When trigonal AlAs3Ga2 [P3m1] ((0001) biaxial strain, ε = +1.6%) is calculated with PET-OMAD-S+D3(BJ) (machine-learned potential) (remark: without LO-TO splitting), the highest optical phonon frequency at Γ is 364 1/cm.

When monoclinic ordered AgTa0.5Nb0.5O3 [C2] is calculated with SevenNet-l3i5 (machine-learned potential) (remark: without LO-TO splitting), the highest optical phonon frequency at Γ is 730 1/cm.

We ran PET-MAD-S 1.6 (machine-learned potential) on wurtzite mercury sulfide [P63mc] (-2.4% axial strain in the [11-20] direction) (remark: without LO-TO splitting) and found that its highest optical phonon frequency at Γ is 284 1/cm. Experiment gives unstrained HgS (cinnabar, P3121) a highest zone-centre phonon of 347.6 cm⁻¹ (powder, Raman spectroscopy).

We ran PET-OMAD-S (machine-learned potential) on orthorhombic Al2B2N3P [Amm2] (remark: without LO-TO splitting) and found that its highest optical phonon frequency at Γ is 935 1/cm.

When rhombohedral YOF [R-3m] is calculated with PET-OMat-S (machine-learned potential) (remark: without LO-TO splitting), the highest optical phonon frequency at Γ is 471 1/cm.

We ran MACE-MPA-0 (machine-learned potential) on monoclinic MoS8Ti2Zr [C2/m] (remark: without LO-TO splitting) and found that its highest optical phonon frequency at Γ is 338 1/cm.

When tetragonal AsCu4Sn [P4mm] is calculated with MACE-MPA-0 (machine-learned potential) (remark: without LO-TO splitting), the highest optical phonon frequency at Γ is 194 1/cm.

When trigonal LiSbTe2 [P-3m1] is calculated with GGA-PBEsol (remark: without LO-TO splitting), the highest optical phonon frequency at Γ is 252 1/cm.

When NbW2SnSi5 [Cm] is calculated with PET-OMat-S (machine-learned potential) (remark: without LO-TO splitting), the highest optical phonon frequency at Γ is 393 1/cm.

When tetragonal AlBaLaO4 [I4mm] (constrained to the SrLaAlO4 lattice) is calculated with r²SCAN (remark: without LO-TO splitting), the highest optical phonon frequency at Γ is 669 1/cm.

When trigonal ordered GaTe0.25Se0.25S0.5 [P3m1] ((0001) biaxial strain, ε = -1.6%) is calculated with PBE+D3(BJ) (remark: without LO-TO splitting), the highest optical phonon frequency at Γ is 340 1/cm.

When trigonal SSeW [P-3m1] (+0.75% axial strain in the [11-20] direction) is calculated with GFN1-xTB (tight binding) (remark: without LO-TO splitting), the highest optical phonon frequency at Γ is 424 1/cm. Experiment gives SSeW (Janus 2H-type monolayer, P3m1) a highest zone-centre phonon of 423 cm⁻¹ (monolayer, 10 K, Raman).

We ran GGA-PBE on La2NiZnSb4 [P-4m2] (remark: without LO-TO splitting) and found that its highest optical phonon frequency at Γ is 199 1/cm.

We ran GGA-PBEsol on rock-salt HfN [Fm-3m] (-1.2% biaxial strain in the (001) plane) (remark: without LO-TO splitting) and found that its highest optical phonon frequency at Γ is 547 1/cm.

When AuCu6 [R-3m] is calculated with GFN1-xTB (tight binding) (remark: without LO-TO splitting), the highest optical phonon frequency at Γ is 156 1/cm.

When trigonal ordered HgS0.875Se0.125 [P3m1] is calculated with SevenNet-l3i5 (machine-learned potential) (remark: without LO-TO splitting), the highest optical phonon frequency at Γ is 270 1/cm.

When hexagonal magnesium sulfide [P63mc] is calculated with GGA-PBE (remark: without LO-TO splitting), the highest optical phonon frequency at Γ is 403 1/cm. Experimentally, MgS (Fm-3m) has a highest zone-centre phonon of 240 cm⁻¹ (infrared spectroscopy).

We ran GGA-PBEsol on cubic barium fluoride [Fm-3m] (constrained to the SrF2 lattice) (remark: without LO-TO splitting) and found that its highest optical phonon frequency at Γ is 340 1/cm. In experiments on unstrained BaF2 (fluorite, Fm-3m), the highest zone-centre phonon is 240.9 cm⁻¹ (single crystal, 300 K, Raman spectroscopy).

When orthorhombic Ir2NbO8Ru [Cmm2] is calculated with SevenNet-l3i5 (machine-learned potential) (remark: without LO-TO splitting), the highest optical phonon frequency at Γ is 721 1/cm.

When tetragonal AlN5Sc3Y [I4mm] is calculated with MACE-MPA-0 (machine-learned potential) (remark: without LO-TO splitting), the highest optical phonon frequency at Γ is 735 1/cm.

When cubic ClFPb [F-43m] is calculated with PET-OMAD-S (machine-learned potential) (remark: without LO-TO splitting), the highest optical phonon frequency at Γ is 196 1/cm.

We ran CHGNet 0.3.0+D3(BJ) (machine-learned potential) on zinc-blende copper(I) chloride ((110) biaxial strain, ε = -1.5%) (remark: without LO-TO splitting) and found that its highest optical phonon frequency at Γ is 185 1/cm. In experiments on unstrained CuCl (F-43m), the highest zone-centre phonon is 173 cm⁻¹ (single crystal, 80 K, Raman).

We ran GGA-PBEsol on calcite-type aluminum orthoborate (remark: without LO-TO splitting) and found that its highest optical phonon frequency at Γ is 1246 1/cm.

When tetragonal copper(II) selenide [P42/mmc] is calculated with MACE-MPA-0 (machine-learned potential) (remark: without LO-TO splitting), the highest optical phonon frequency at Γ is 218 1/cm. When CuSe (hexagonal CuSe, P63/mmc) is measured, the highest zone-centre phonon is 262 cm⁻¹ (powder, micro-Raman spectroscopy).